When C (Fd-3m) is measured, the bulk modulus is 442 GPa (diamond, isothermal).
Q: What does r2SCAN meta-GGA give for diamond (carbon)?
A: The K_0 is 453 GPa.

Q: What does DFT-LDA give for ZnEuGeS4 (Fddd)?
A: The Eu spin moment is 6.65 Bohr magnetons.

As measured, TiYO3 (Pnma) has a highest zone-centre phonon of 650 cm⁻¹ (single crystal, 80 K, polarized Raman scattering).
Q: What does r2SCAN+D4 give for orthorhombic TiYO3 (remark: without LO-TO splitting)?
A: The highest Γ-point phonon frequency is 613 cm⁻¹.

As measured, Nb4Sr5O15 (P-3c1) has a band gap of 4.04 eV (powder, diffuse reflectance onset).
Task: estimate the B3LYP result for Nb4Sr5O15 (P-3c1).
Answer: calculated direct band gap 4.76 eV

In experiments on Y3Ga5O12 (Ia-3d), the C44 is 95.52 GPa (garnet, single crystal).
Q: What does r2SCAN+rVV10 give for yttrium gallium garnet (Y3Ga5O12) (Ia-3d)?
A: The C33 is 294 GPa, the C44 is 94.1 GPa and the C66 is 94.1 GPa.

In the lab, Rh3Zr (Pm-3m) shows a volume of 14.68 Å³/atom (diffraction).
Q: What does DFT-LDA give for L12 Rh3Zr (Pm-3m)?
A: The atomic volume is 14.6 Å^3/atom.

In experiments on LaSi2 (I41/amd), the formation enthalpy is -183 kJ/mol, or -0.633 eV/atom (298 K).
Task: estimate the AM05 result for α-ThSi2-type lanthanum disilicide (I4_1/amd).
Answer: formation energy per atom -0.74 eV atom⁻¹

Task: estimate the BLYP result for Bi3O4Cl (C2/c).
Answer: calculated direct band gap 2.62 eV

Measurements on GeS2 (phase not stated) find a cohesive energy of 3.63 eV per atom (heats of formation).
Task: estimate the r2SCAN meta-GGA result for β-germanium(IV) sulfide (P2_1/c).
Answer: cohesive energy 3.66 eV atom⁻¹

Q: What does r2SCAN0 give for vacancy-ordered double perovskite rubidium hexabromotellurate (on the r2SCAN+rVV10 structure)?
A: The calculated direct band gap is 3.51 eV.

Task: estimate the rev-vdW-DF2 result for hexagonal Laves phase Fe2Sc (P6_3/mmc).
Answer: formation energy per atom -0.29 eV atom⁻¹

Task: estimate the vdW-DF-cx result for Au2V (Cmcm).
Answer: V spin moment 1.79 Bohr magnetons